* Cs2NaBiCl6 (Fm-3m): HSEsol calculated smallest direct gap 4.79 eV, crystal density 3.73 g/cm^3, E$_{hull}$ (compound itself excluded from the hull) -5 meV per atom
* infinite-layer SrFeO$_{2}$: r2SCAN+U+rVV10 crystal density 5.32 g/cm^3, E$_{hull}$ (compound itself excluded from the hull) 23 meV per atom
* ThCr2Si2-type BaCu$_{2}$S$_{2}$: HSE06 hybrid DFT cell volume per atom 19 Å³ per atom [experiment: BaCu2S2 (Pnma): volume 19.67 Å³/atom (diffraction)]
* Ni4FeTh (Cmmm): r2SCAN meta-GGA crystal density 10.22 g/cm^3, E$_{hull}$ (compound itself excluded from the hull) -7 meV per atom, E$_{coh}$ 5.19 eV/atom, DOS(E$_{F}$) 0.54 per eV per atom
* KCr$_{3}$SiO$_{8}$ (Cm, no. 8): DFT (PBEsol) formation enthalpy -2.2 eV/atom
* walstromite (BaCa$_{2}$Si$_{3}$O$_{9}$): r2SCAN meta-GGA formation enthalpy -3.3 eV/atom
* V2O3F (Pc): r2SCAN+U fit to orders, mean field mean-field Curie temperature from energy mapping 286 K
* CsMnGaF6 (Imma): r2SCAN+U cell volume per atom 16 Å³ per atom